[HSE06] pyrochlore Sn2Bi2O7, -1% (110) biaxial strain: D_calc = 8.643 g cm⁻³, nearest-neighbor distance averaged over all atoms = 2.115 Å, distance from bismuth to the closest atom in its first coordination shell = 2.284 Å, maximum first-shell bond length around bismuth = 2.600 Å, lattice strain perpendicular to the (110) planes = 0.905 %
[PBEsol] InZnY (C2/m, no. 12): D_calc = 6.829 g cm⁻³, nearest-neighbor distance averaged over all atoms = 2.763 Å, unit cell dimension a = 10.73 Å, length of lattice vector b = 4.544 Å, c = 7.174 Å, lattice parameter β (conventional cell) = 131.6 deg
[HSE06+D3] CS2 (Cmce): D_calc = 1.428 g cm⁻³, nearest-neighbor distance averaged over all atoms = 1.542 Å, unit cell dimension a = 6.629 Å, length of lattice vector b = 5.551 Å, c = 9.622 Å, average distance from the S site to its first coordination shell = 1.542 Å; vs measured: density = 1.554 g/cm³, a = 6.344, b = 5.524, c = 8.997 Å (single crystal, 143 K, single-crystal X-ray diffraction, on the paper's own axes)
[HSE06] AgCsO (I4/mmm, no. 139): D_calc = 5.117 g cm⁻³, nearest-neighbor distance averaged over all atoms = 2.374 Å, unit cell dimension a = 10.36 Å, c = 6.213 Å, ⟨dNN⟩ (Ag site, 2-fold coordination) = 2.053 Å; vs measured: a = 10.243, c = 6.168 Å; AgCsO (KAgO type, I-4): density = 5.1 g/cm³ (directly measured density)
[PBEsol] Ru4Ir2MoW (Amm2, no. 38): D_calc = 15.91 g cm⁻³, nearest-neighbor distance averaged over all atoms = 2.673 Å, unit cell dimension a = 4.339 Å, length of lattice vector b = 5.440 Å, c = 9.450 Å, ⟨dNN⟩ (Ru site, 12-fold coordination) = 2.700 Å
[r2SCAN+D3(BJ)] Sn3NbSe7Te (P3m1, no. 156): D_calc = 6.241 g cm⁻³, nearest-neighbor distance averaged over all atoms = 2.737 Å, unit cell dimension a = 3.698 Å, c = 25.37 Å, ⟨dNN⟩ (Sn site, 6-fold coordination) = 2.783 Å
[r2SCAN] AlGa3N4 (Pmm2): D_calc = 5.429 g cm⁻³, nearest-neighbor distance averaged over all atoms = 1.918 Å, unit cell dimension a = 3.162 Å, length of lattice vector b = 6.325 Å, c = 4.469 Å, ⟨dNN⟩ (Al site, 4-fold coordination) = 1.893 Å
[r2SCAN] SnCd5S5Se (Cm, no. 8): D_calc = 4.838 g cm⁻³, nearest-neighbor distance averaged over all atoms = 2.563 Å, unit cell dimension a = 15.24 Å, length of lattice vector b = 4.226 Å, c = 10.48 Å, lattice parameter β (conventional cell) = 110.7 deg